Calculated properties

* Hf4Bi3Sb5 (Fmm2): PET-MAD-S 1.6 (machine-learned potential) volume 25 Å³/atom
* Y4Ni3PdAs4 (Pmm2): SevenNet-l3i5 (machine-learned potential) volume 19 Å³/atom
* UNi2P2 (I4/mmm): LDA volume 13 Å³/atom
* Mg2Zn4GeO8 (I4/mmm): GGA-PBEsol volume 10 Å³/atom
* ZrRuRh2 (P4/mmm): GGA-PBEsol volume 15 Å³/atom
* TiSn3O8 (Immm): GGA-PBEsol volume 12 Å³/atom
* Sr3CoC3P2N (Pm): GGA-PBEsol volume 20 Å³/atom
* Pd2Si (P4/nmm): SevenNet-l3i5 (machine-learned potential) volume 15 Å³/atom; vs observed: Pd2Si (P-62m): volume 13.94 Å³/atom (diffraction)
* Au3InGaSb (P21/m): r²SCAN volume 21 Å³/atom
* SrPdZnGe2 (I-4m2): GGA-PBEsol volume 19 Å³/atom
* TaCo2Ni (I-4m2): SevenNet-0 (machine-learned potential) volume 12 Å³/atom
* YAgSSe (R-3m): r²SCAN volume 23 Å³/atom
* Sr4Ca2SnGeTe8 (C2/m): PET-OMat-S (machine-learned potential) volume 35 Å³/atom
* LaCuSO (R3m): GGA-PBEsol volume 22 Å³/atom; vs observed: LaCuSO (P4/nmm): volume 17.00 Å³/atom (diffraction)
* La2Cu4GeSbP2 (I2_12_12_1): MACE-MPA-0 (machine-learned potential) volume 19 Å³/atom
* BaSrAu4Al2Sn2 (Imma): GGA-PBEsol volume 23 Å³/atom
* Li3SbNi2O6 (C2/m): r²SCAN volume 9 Å³/atom; vs observed: volume 9.40 Å³/atom (298 K, diffraction)
* BaSrCd4 (F-43m): GGA-PBEsol volume 28 Å³/atom
* SiGe7N16 (R-3): r²SCAN volume 8 Å³/atom
* PtPdS4 (C2/m): r²SCAN+D3(BJ) volume 20 Å³/atom
* CrIrCo2 (Cmcm): r²SCAN (remark: doubtful) volume 12 Å³/atom
* SrAu2AgZn2 (P-3m1): PET-MAD-S 1.6 (machine-learned potential) volume 21 Å³/atom
* Ta4NbW5 (P4/mmm): GGA-PBEsol volume 16 Å³/atom
* Hg2SeTe (Fdd2): Stillinger-Weber (force field) volume 31 Å³/atom